Calculated properties

Within r2SCAN+SOC, MnB₂TiO₆ [R3̄] is found to have a calculated widest gap near the Fermi level of 1.848 eV and a calculated gap between filled and empty levels of 1.848 eV. A Ti dopant on a Bi site in paraguanajuatite (bismuth selenide) (sublattice concentration 1/14) was studied in HSE06+D3(BJ) (remark: doubtful), where its calculated widest gap near the Fermi level equals 0.686 eV. As measured, undoped Bi2Se3 (tetradymite, R-3m) has a band gap of 0.27 eV (298 K). Within DD-RSH-CAM, InGa₇TeSe₇ [P3m1] is found to have a calculated widest gap near the Fermi level of 1.602 eV and a calculated gap between filled and empty levels of 1.602 eV. A neutral missing In atom (site 2 of 3) in Sc₂In₃Ga₃N₈ [Cm] (32 atoms/cell) was studied in AM05 (remark: doubtful), where its calculated widest gap near the Fermi level equals 0.280 eV. A S dopant on an O site (site 2 of 3) in LiLa₂MoO₆ [P2₁/c] (sublattice concentration 1/24) was studied in PBEsol (remark: doubtful), where its calculated widest gap near the Fermi level equals 1.783 eV. Within LC-ωPBE, a Cu dopant on a Zn site in zinc aluminum selenide [P4̄2m] (sublattice concentration 1/8) (remark: doubtful) is found to have a calculated widest gap near the Fermi level of 4.967 eV and a calculated gap between filled and empty levels of 4.967 eV. When undoped ZnAl2Se4 (I-4) is measured, the band gap is 3.5 eV (single crystal, 298 K). Mg₃Zn₄S₅Se₂ [R3m] was studied in HSEsol, where its calculated widest gap near the Fermi level equals 2.861 eV and its calculated gap between filled and empty levels equals 2.861 eV. chalcopyrite cadmium silicon arsenide was studied in WC, where its calculated widest gap near the Fermi level equals 0.499 eV and its calculated gap between filled and empty levels equals 0.499 eV. In the lab, it shows a band gap of 1.6 eV. W₂S₃Se [Pc] was studied in HSE06+D3(BJ), where its calculated widest gap near the Fermi level equals 1.536 eV and its calculated gap between filled and empty levels equals 1.536 eV. Within HSE06, YBiO3 [R3c] is found to have a calculated widest gap near the Fermi level of 4.438 eV and a calculated gap between filled and empty levels of 4.438 eV. In experiments on YBiO3 (defective fluorite-type cubic, Fm-3m), the smallest direct gap is 3.6 eV (film, spectroscopic ellipsometry and optical transmission). Within HSE06, Ti substituting for W in ZnWO4 [P2/c] (1 in 4) (remark: doubtful) is found to have a calculated widest gap near the Fermi level of 2.255 eV. A neutral Sn vacancy (next to 5 Se and 1 Te) in Sn2Ge3Se4Te [Cm] (30-atom cell) was studied in HSE06, where its calculated widest gap near the Fermi level equals 0.369 eV and its calculated gap between filled and empty levels equals 0.000 eV.